formula & symmetry & case & functional & remark & result & experiment \\
\hline
HgS & P63mc & -0.5% biaxial strain in the (10-10) plane & PBEsol & - & theoretical VBM–CBM gap 0.00 eV & unstrained HgS (hexagonal, P3121): band gap 2.0 eV (300 K) \\
CdZnSeTe & P3m1 & +1.6% uniaxial strain parallel to [112̄0] & PBEsol & - & atomic volume 28.2 Å3/atom & - \\
VZn₂Al & P4/mmm & -2% equibiaxial strain in (100) & LDA & without LO-TO splitting & top zone-centre optical mode 368 cm^-1 & - \\
CaYAsS & P4/mmm & - & rev-vdW-DF2 & - & theoretical VBM–CBM gap 0.00 eV & - \\
HfTiMo2Si8 & Pm & -0.8% biaxial strain in the (100) plane & r2SCAN & - & distance from Ti to its farthest first-shell neighbor 2.857 Å; strain component in the direction normal to (100) 0.804 % & - \\
Cs₂CdSnBr₅Cl & Amm2 & - & HSE06@PBE & doubtful: the step to a band edge, which was taken from another method's bands, may not hold here & theoretical VBM–CBM gap 1.16 eV & - \\
TaWSe₄ & - & sheet & PBEsol & - & WF 5.34 eV & - \\
WMoSe₄ & - & sheet, uniaxial strain εxx = +2.25%, x ∥ shortest lattice vector & GLLB-SC & - & direction-averaged hole mass mh (harmonic mean) 0.505 m₀ & - \\
LuGa3Te4 & I422 & - & r2SCAN & - & mass density 6.998 g/cm³; average nearest-neighbor distance ⟨dNN⟩ 2.894 Å; unit cell dimension a 7.812 Å; unit cell dimension c 6.956 Å; mean Lu-site bond distance (CN = 14) 3.512 Å & - \\
MgCu7O8 & Pm & - & PBE & - & formation energy from the elements -0.66 eV per atom & - \\
Re2TeMoO12 & P4mm & - & PBEsol & doubtful & average nearest-neighbor distance ⟨dNN⟩ 1.824 Å & - \\
TiGe₃O₈ & Immm & using the SiGe₃O₈ cell parameters & LDA & doubtful & electron effective mass 1.21 m₀ & - \\
Cd₆S₅Te & P3m1 & -0.75% equibiaxial strain in (0001) & MACE-MPA-0 (machine-learned potential) & - & strain energy per atom 0.756 meV/atom; avg. in-plane stress (+ = tension) -0.583 GPa & - \\
Mg₄IBr₇ & Cm & - & PBE & doubtful: it includes the strain energy of another functional's geometry & formation energy from the elements -1.47 eV per atom & - \\
6H-SiC & P6₃mc & +2% equibiaxial strain in (101̄0) & PBE & - & direction-averaged hole mass mh (harmonic mean) 0.620 m₀; strain energy per atom 13.19 meV/atom; avg. in-plane stress (+ = tension) 9.973 GPa & unstrained SiC (6H, P63mc): hole mass 1 m_e \\
La₃Sc₂InN₆ & P3m1 & - & HSE06 & - & theoretical smallest direct gap 1.456 eV & - \\
orthorhombic perovskite ScAlO₃ & - & -2.4% equibiaxial strain in (001) & PET-MAD-S 1.6 (machine-learned potential) & - & atomic volume 9.0 Å3/atom & unstrained ScAlO3 (Pnma): volume 9.30 Å³/atom (283 K, diffraction) \\
ZnNi3O4 & R-3m & +2% biaxial strain in the (0001) plane & PBEsol & - & maximum local spin moment 1.288 Bohr magnetons; strain energy per atom 5.490 meV/atom; avg. in-plane stress (+ = tension) 5.164 GPa & - \\
CdHg2Te3 & C222 & - & Stillinger-Weber (force field) & - & atomic volume 33.8 Å3/atom & - \\
C & - & sheet, ΔL/L0 = +1% along the in-plane direction orthogonal to a shortest lattice vector, other dimensions clamped & LDA & - & ionisation energy 4.54 eV & - \\
Ga₄AlAs₅ & Imm2 & +1.5% uniaxial strain parallel to [010] & r2SCAN & - & unit cell dimension a 4.009 Å; lattice parameter b 20.33 Å; unit cell dimension c 5.633 Å; mass density 4.922 g/cm³; average nearest-neighbor distance ⟨dNN⟩ 2.456 Å; d_min(Al–first shell) 2.452 Å & - \\
CaHfAg₇Hg₃ & Pm & - & MACE-MPA-0 (machine-learned potential) & - & frequency of the lowest Γ-point optical mode (negative values denote imaginary frequencies) 30.44 cm^-1 & - \\
InN & P6̄m2 & initial symmetry P6̄m2 & revPBE & doubtful: it includes the strain energy of another functional's geometry & energy relative to wurtzite 351.9 meV/atom & - \\
CdZnTe₂ & P3m1 & -1.5% uniaxial strain parallel to [112̄0] & PBEsol & - & theoretical VBM–CBM gap 0.70 eV & - \\